Bi$_{2}$InSb$_{3}$Se$_{9}$, 2D form
functional: PBEsol
average nearest-neighbor distance: 2.793 Å
vertical distance between the top and bottom atoms: 6.898 Å
unit-cell parameter a: 4.020 Å
b-axis length: 20.96 Å
average distance from the Se site to its first coordination shell: 2.885 Å

WMoTe$_{4}$, 2D form
functional: PBEsol
conduction band minimum below the vacuum level: 3.66 eV

zirconium germanate (ZrGeO$_{4}$) [P$\bar{4}$m2]
functional: PBE
remark: doubtful: it includes the strain energy of another functional's geometry
ΔH$_{f}$: -2.22 eV/atom

Sc$_{2}$AlN$_{3}$ [P$\bar{3}$m1], uniaxially strained by +1.2% along [0001]
functional: PBEsol
hole effective mass (harmonic mean over directions): 0.426 m_0

B2 ruthenium aluminide [Pm$\bar{3}$m], under biaxial strain of +2.4% in the (001) plane
functional: MACE-MPA-0 (machine-learned potential)
lowest q = 0 optical phonon frequency ν$_{opt}$ (minus sign if imaginary): 257.7 cm-1

TiSn3S4Se4 [P3m1], -0.75% biaxial strain in the (0001) plane
functional: PBE+D3(BJ)
remark: doubtful: the gap is so narrow that the bands may be crossed or inverted
calculated minimum direct band gap: 0.267 eV

HfTiO4 [I41/a]
functional: PBEsol
E − E(P$\bar{4}$m2): -101.8 meV/atom

La$_{2}$PbTiO$_{6}$ [R$\bar{3}$], under biaxial strain of +3.6% in the (0001) plane
functional: MACE-MPA-0+D3(BJ) (machine-learned potential)
average volume per atom: 15.6 Å3/atom

hexagonal nickel(II) telluride
functional: rSCAN
ΔH$_{f}$: -0.16 eV/atom
measured: formation enthalpy -37.6 kJ/mol (NiAs type, 298 K)

cubic chromium nitride
functional: TPSS
remark: not the ground state
density of states N(E) averaged over approximately E$_{F}$ ± 0.2 eV: 0.829 states/eV per atom
mean Fermi speed: 2.349 10⁵ m/s
spin polarization ratio near the Fermi energy: 77.93 %
largest local magnetic moment (spin contribution): 2.260 Bohr magnetons
measured: ordered moment 2.4 μB (for Cr, in the orthorhombic phase below the Néel point, by neutron diffraction)

rocksalt rubidium fluoride
functional: PBE
average volume per atom: 23.7 Å3/atom
measured: volume 22.43 Å³/atom (diffraction)

Li4ZnGeO4 [C2/m]
functional: MACE-MPA-0 (machine-learned potential)
bulk elastic modulus: 69 GPa

orthorhombic tantalum(V) nitride
functional: PET-OMat-S (machine-learned potential)
average volume per atom: 13.0 Å3/atom
measured: volume 12.82 Å³/atom (diffraction)

CoO [R3m]
functional: PBE+U
magnetic moment: 0.00 μ_B/atom

ScV$_{2}$N$_{2}$Br [P$\bar{6}$m2]
functional: AM05
ΔH$_{f}$: -1.11 eV/atom

CdHg2ZnS4 [Cm], +4.5% shear strain between [010] and [100]
functional: Stillinger-Weber (force field)
strain energy E$_{s}$: 3.315 meV/atom
shear stress τ: 1.005 GPa

Ti$_{2}$N$_{2}$O [Cmc2$_{1}$]
functional: HSE06
calculated minimum direct band gap: 3.242 eV

W$_{3}$GeSi$_{5}$ [Fmm2], uniaxially strained by -2% along [001]
functional: WC
remark: doubtful
density of states N(E) averaged over approximately E$_{F}$ ± 0.2 eV: 0.084 states/eV per atom

WTi3Si4 [Pm], +1% uniaxial strain along [100]
functional: PW91
density of states N(E) averaged over approximately E$_{F}$ ± 0.2 eV: 0.556 states/eV per atom

Mg$_{2}$CdWSe$_{6}$ [Imm2]
functional: HSE06@PBE
calculated bandgap energy: 0.95 eV

CSi$_{7}$ [Pm]
functional: PET-OMat-S (machine-learned potential)
bulk elastic modulus: 99 GPa

CdZnS$_{2}$ [P3m1], under biaxial strain of +2.4% in the (10$\bar{1}$0) plane
functional: PBE
average volume per atom: 23.7 Å3/atom

Ag$_{4}$CuAl$_{5}$ [P$\bar{6}$m2]
functional: LDA
average volume per atom: 15.3 Å3/atom

Cd$_{6}$ZnS$_{7}$ [I$\bar{4}$m2]
functional: PET-OMat-S+D3(BJ) (machine-learned potential)
remark: without LO-TO splitting
highest phonon wavenumber at q = 0 (without LO–TO splitting): 297 cm-1

ScNbGa2 [Pmmm]
functional: LDA
average volume per atom: 16.4 Å3/atom

Sr$_{4}$RhNbO$_{8}$ [C2/m]
functional: MACE-MPA-0 (machine-learned potential)
average volume per atom: 14.7 Å3/atom

LiNiO$_{6}$Cl [P312], under biaxial strain of +2% in the (11$\bar{2}$0) plane
functional: PBE
electron effective mass m*: 2.82 m_0

HfWO$_{5}$ [Pmn2$_{1}$]
functional: RPBE
electron effective mass m*: 0.76 m_0

B2 ScRu [Pm-3m], -3% uniaxial strain along [110]
functional: SevenNet-l3i5 (machine-learned potential)
remark: without LO-TO splitting
highest phonon wavenumber at q = 0 (without LO–TO splitting): 199 cm-1

Mo$_{3}$InTe$_{3}$ [P6$_{3}$/m]
functional: PET-OMAD-S (machine-learned potential)
lowest q = 0 optical phonon frequency ν$_{opt}$ (minus sign if imaginary): 36.32 cm-1

TiReS$_{3}$Se [P3m1], under biaxial strain of -2% in the (0001) plane
functional: PBE+D3(BJ)
average volume per atom: 17.6 Å3/atom

RuNiAl$_{2}$ [P4/mmm], +3% equibiaxial strain in (001), other strain components zero
functional: PBEsol
density of states N(E) averaged over approximately E$_{F}$ ± 0.2 eV: 0.348 states/eV per atom
mean Fermi speed: 5.326 10⁵ m/s
strain energy E$_{s}$: 28.34 meV/atom
average in-plane stress (σ$_{xx}$ + σ$_{yy}$)/2 (tensile > 0): 11.38 GPa